Simulation summary

Q: What does GGA-PBEsol give for MgZr3P (Pm-3m)?
A: The volume is 23.1 Å³/atom.

Task: estimate the GGA-PBEsol result for Ni7Ge3Si (P-6m2).
Answer: volume 11.8 Å³/atom

Task: estimate the LDA result for 3R β-CuCNS.
Answer: volume 15.9 Å³/atom
Experiment gives CuCNS (Pbca) a volume of 16.53 Å³/atom (diffraction).

Task: estimate the GGA-PBEsol result for BaSrRu2O6 (Imm2) (+1.5% uniaxial strain along [001]).
Answer: volume 12.4 Å³/atom

Task: estimate the PET-OMat-S (machine-learned potential) result for PtNi7 (Cmmm) (+2.4% biaxial strain parallel to (001)).
Answer: volume 11.6 Å³/atom

Task: estimate the PET-OMAD-S (machine-learned potential) result for NbPdSi (Pnma).
Answer: volume 14.8 Å³/atom

Q: What does r²SCAN give for copper molybdate-III (remark: not the ground state)?
A: The volume is 11.1 Å³/atom.
Measurements on it find a volume of 11.13 Å³/atom (diffraction).

Q: What does r2SCAN+D4 give for Tl2TeS4 (C2/m)?
A: The volume is 26.9 Å³/atom.

Task: estimate the r2SCAN+rVV10 result for Pb2HgS2Br2 (C2/m).
Answer: volume 29.8 Å³/atom

Task: estimate the GGA-PBEsol result for TiFePb2O6 (Fm-3m) (remark: doubtful).
Answer: volume 11.4 Å³/atom

Q: What does r²SCAN give for Zr5NiZn4 (P4/mmm) (+0.8% biaxial strain parallel to (001))?
A: The volume is 18.0 Å³/atom.

Task: estimate the r²SCAN result for BaMgLaTaO6 (F-43m).
Answer: volume 13.0 Å³/atom

Q: What does GGA-PBEsol give for La4Pb2O (I4/mmm)?
A: The volume is 29.1 Å³/atom.

Task: estimate the r²SCAN result for Ta2MoGe2Si4 (C2) (at 6 GPa).
Answer: volume 14.2 Å³/atom

Task: estimate the HSEsol result for Ni12AlP3 (P4/mmm).
Answer: volume 10.1 Å³/atom

Q: What does MACE-MPA-0 (machine-learned potential) give for Y3Ir3Sn (Cmcm)?
A: The volume is 22.0 Å³/atom.